Ti<sub>3</sub>MgN<sub>4</sub> [#221] was studied in anisotropic Eliashberg theory in r2SCAN, where its anisotropic Migdal–Eliashberg critical temperature T<sub>c</sub> calculated with r²SCAN equals 4.7 K.
Sn<sub>5</sub>Pt<sub>3</sub>Ca<sub>2</sub> [#36] was studied in anisotropic Eliashberg theory in r2SCAN, where its anisotropic Migdal–Eliashberg critical temperature T<sub>c</sub> calculated with r²SCAN equals 0.0 K.
Ti8N2H [C2/m] was studied in anisotropic Eliashberg theory in r2SCAN, where its anisotropic Migdal–Eliashberg critical temperature T<sub>c</sub> calculated with r²SCAN equals 1.5 K.
Heusler GaCu<sub>2</sub>Sc [#225] was studied in anisotropic Eliashberg theory in r2SCAN, where its anisotropic Migdal–Eliashberg critical temperature T<sub>c</sub> calculated with r²SCAN equals 0.0 K.
Within anisotropic Eliashberg theory in r2SCAN, NbSn2 [P6222] is found to have an anisotropic Migdal–Eliashberg critical temperature T<sub>c</sub> calculated with r²SCAN of 4.8 K. In the lab, NbSn2 (Fddd) shows a superconducting temperature of 2.6 K.
Within anisotropic Eliashberg theory in r2SCAN, Ho<sub>4</sub>S<sub>3</sub> [#166] is found to have an anisotropic Migdal–Eliashberg critical temperature T<sub>c</sub> calculated with r²SCAN of 0.0 K.
Within anisotropic Eliashberg theory in r2SCAN, D022 HfAl3 [I4/mmm] is found to have an anisotropic Migdal–Eliashberg critical temperature T<sub>c</sub> calculated with r²SCAN of 0.0 K.
Within anisotropic Eliashberg theory in r2SCAN, YPd2In [Fm-3m] is found to have an anisotropic Migdal–Eliashberg critical temperature T<sub>c</sub> calculated with r²SCAN of 1.4 K.
Within anisotropic Eliashberg theory in r2SCAN, Zr<sub>5</sub>Sc<sub>3</sub>N<sub>8</sub> [#166] is found to have an anisotropic Migdal–Eliashberg critical temperature T<sub>c</sub> calculated with r²SCAN of 6.7 K.
Bi<sub>5</sub>Sc<sub>6</sub>Te [#12] was studied in anisotropic Eliashberg theory in r2SCAN, where its anisotropic Migdal–Eliashberg critical temperature T<sub>c</sub> calculated with r²SCAN equals 0.0 K.
Within anisotropic Eliashberg theory in r2SCAN, Cu3Zn2Al [Cmmm] is found to have an anisotropic Migdal–Eliashberg critical temperature T<sub>c</sub> calculated with r²SCAN of 0.0 K.
Ni<sub>12</sub>Zr<sub>2</sub>P<sub>7</sub> [#174] was studied in anisotropic Eliashberg theory in r2SCAN, where its anisotropic Migdal–Eliashberg critical temperature T<sub>c</sub> calculated with r²SCAN equals 0.0 K.
Within anisotropic Eliashberg theory in r2SCAN, Pd<sub>2</sub>SrP<sub>2</sub> [#139] is found to have an anisotropic Migdal–Eliashberg critical temperature T<sub>c</sub> calculated with r²SCAN of 1.6 K. Measurements on it find a superconducting temperature of 0.7 K (by heat capacity, on a single crystal).
Al<sub>4</sub>SmBa [#216] was studied in anisotropic Eliashberg theory in r2SCAN, where its anisotropic Migdal–Eliashberg critical temperature T<sub>c</sub> calculated with r²SCAN equals 1.1 K.
PbHf<sub>2</sub>C MAX phase was studied in anisotropic Eliashberg theory in r2SCAN, where its anisotropic Migdal–Eliashberg critical temperature T<sub>c</sub> calculated with r²SCAN equals 0.5 K.
Within anisotropic Eliashberg theory in r2SCAN, IrRh<sub>8</sub> [#139] is found to have an anisotropic Migdal–Eliashberg critical temperature T<sub>c</sub> calculated with r²SCAN of 0.6 K.
Within anisotropic Eliashberg theory in r2SCAN, Rh<sub>2</sub>Th<sub>5</sub> [#15] is found to have an anisotropic Migdal–Eliashberg critical temperature T<sub>c</sub> calculated with r²SCAN of 4.2 K.
Within anisotropic Eliashberg theory in r2SCAN, TiHf<sub>4</sub>C<sub>5</sub> [#87] is found to have an anisotropic Migdal–Eliashberg critical temperature T<sub>c</sub> calculated with r²SCAN of 0.0 K.
Ca2Pt2Cu [Immm] was studied in anisotropic Eliashberg theory in r2SCAN, where its anisotropic Migdal–Eliashberg critical temperature T<sub>c</sub> calculated with r²SCAN equals 0.0 K.